[r²SCAN] YCu4Al2 (space group Cmmm): theoretical band gap = 0.00 eV
[HSE06+D3] Cu2CdSiTe2S2 (space group C2): theoretical band gap = 1.82 eV
[HSE] SrTiN2 (space group P4/nmm): theoretical band gap = 1.96 eV; vs measured: band gap = 1.63 eV (polycrystal, optical absorption edge)
[r²SCAN] RbMo3S3 (space group P63/m): theoretical band gap = 0.00 eV
[evGW0] alpha-LiGaO2 (space group R-3m): theoretical band gap = 7.16 eV; vs measured: LiGaO2 (Pna21): band gap = 5.6 eV (powder, optical band gap)
[HSE] α-NaAlO2 (space group R-3m): theoretical band gap = 6.86 eV
[HSE] Cs2NaVO4 (space group P21/m): theoretical band gap = 5.58 eV
[r²SCAN] MnCo3B4 (space group Pm): theoretical band gap = 0.00 eV